First-principles data

1. SnMo₂TiS₈ (space group C2/m, No. 12), -0.8% biaxial strain parallel to (001): r²SCAN a-axis length 11.70 Å, b lattice parameter 6.592 Å, c 7.407 Å, crystal density 4.191 g/cm^3, ⟨dNN⟩ 2.427 Å, minimum distance from S to its nearest neighbors 2.402 Å
2. BaSrZr2O6 (space group P4/mmm), P4/mmm order with 33% unlike pairs: HSE06@PBE (remark: doubtful: the cells may differ in a second way, such as a distortion that only some of them made, so their differences needn't come from the stated change) calculated Eg 5.05 eV
3. Sc4AlInN6 (space group C2): GGA-PBE electron effective mass 0.42 mₑ
4. Mo₂Nb₃ZrN₆ (space group P3m1, No. 156), +2.4% biaxial strain parallel to (0001): GGA-PBEsol average DOS within approximately ±0.4 eV of the Fermi level 0.429 states/eV per atom
5. Mn₃YSi₂ (space group P6/mmm, No. 191): GGA-PBE mean atomic volume 14.9 A^3/atom
6. LuF₃ (space group P-3m1, No. 164), +2.4% biaxial strain parallel to (0001): GGA-PBE (remark: doubtful) static relative permittivity 16.8 [experiment: unstrained LuF3 (Pnma): static permittivity 9.629 (along b, 295 K, polarized infrared reflectance)]
7. TiPbSr₂O₆ (space group I4/m, No. 87): SevenNet-l3i5 (machine-learned potential) total-energy difference E − E_P4/mmm -52.13 meV atom⁻¹
8. GaIn₃Se₃S (space group P3m1, No. 156), -1.5% biaxial strain parallel to (0001): HSEsol calculated Eg 1.40 eV
9. alpha-MoSi₂, +1.5% biaxial strain parallel to (110), zero out-of-plane strain: GGA-PBE (remark: without LO-TO splitting) top zone-centre optical mode 401 cm^-1 [experiment: unstrained MoSi2 (I4/mmm): highest zone-centre phonon 440 cm⁻¹ (Raman scattering)]
10. low quartz (SiO₂), -1% biaxial strain parallel to (0001): non-SCC DFTB (tight binding) mean atomic volume 12.1 A^3/atom [experiment: unstrained SiO2 (P3221): volume 12.56 Å³/atom (diffraction)]
11. TiSnSrBaO₆ (space group Pmmm, No. 47): r²SCAN E_form -2.98 eV atom⁻¹
12. Nb₄As₃P (space group P1, No. 1), ordered P1 structure with 38% unlike-atom pairs: r²SCAN relative energy E_rel (reference: Cm ordering) 0.273 meV atom⁻¹
13. Ru₂Hf₄BN (space group P-3m1, No. 164), at the lattice parameters of Hf₄Mo₂BN: r²SCAN average DOS within approximately ±0.2 eV of the Fermi level 0.702 states/eV per atom
14. B2 AuCd (space group Pm-3m, No. 221): GGA-PBEsol average DOS within approximately ±0.2 eV of the Fermi level 0.235 states/eV per atom, mean Fermi speed 15.98 10⁵ m/s
15. NiMg₃Si₂O₈ (space group Pmc2₁, No. 26): r²SCAN calculated lowest unoccupied minus highest occupied band energy on the Brillouin-zone sampling grid (can exceed the band gap, 0 if smaller than 0.1 eV) 3.10 eV
16. Pt₃Pd (space group Pm-3m, No. 221), applied [110]–[001] shear of +3.6%: GGA-PBE (remark: doubtful) mean Fermi speed 2.796 10⁵ m/s
17. Ga₃AlSc₂Sb₆ (space group Cm, No. 8), 1.5 GPa: r²SCAN average DOS within approximately ±0.4 eV of the Fermi level 0.414 states/eV per atom
18. GeSi₃O₈ (space group Cmmm, No. 65), +0.8% biaxial strain parallel to (001): GGA-PBEsol hole eff. mass (directional harmonic avg.) 1.264 mₑ, strain energy Es 1.314 meV atom⁻¹, avg. in-plane stress (+ = tension) 3.651 GPa
19. 3R delafossite CuYO₂, +1% strain along the [0001] axis, no transverse cell relaxation: GGA-PBEsol (remark: without LO-TO splitting) top zone-centre optical mode 659 cm^-1
20. ReMo₃S₈ (space group P-6m2, No. 187), -3.6% biaxial strain parallel to (0001): GFN1-xTB (tight binding) (remark: doubtful: it relaxed to a cell whose proportions differ from the given one's by over 8%) mean atomic volume 16.7 A^3/atom
21. L12 Ir₃Nb: LDA (VWN) average DOS within approximately ±0.2 eV of the Fermi level 0.393 states/eV per atom, mean Fermi speed 6.128 10⁵ m/s
22. SnGeO2 (space group Cmc21): GW (G0W0 from PBE) calculated minimum direct energy gap 2.673 eV
23. B2 AlNi (space group Pm-3m, No. 221), +1% biaxial strain parallel to (001): GGA-PBEsol average DOS within approximately ±0.2 eV of the Fermi level 0.417 states/eV per atom, mean Fermi speed 7.311 10⁵ m/s, strain energy Es 0.904 meV atom⁻¹, avg. in-plane stress (+ = tension) 1.381 GPa
24. L10 FeNi (space group P4/mmm), -1% biaxial strain in the (001) plane: GGA-PBEsol a-axis length 2.449 Å, c 3.558 Å, crystal density 8.916 g/cm^3, ⟨dNN⟩ 2.449 Å, minimum distance from Fe to its nearest neighbors 2.449 Å, d_max from Fe to its first coordination shell 2.482 Å [experiment: unstrained FeNi (tetrataenite, P4/mmm): density 8.275 g/cm³ (calculated from cell); unstrained FeNi (tetrataenite, tetraauricupride type, P4/mmm): a = 2.533, c = 3.582 Å (primitive tetragonal cell, Z=1)]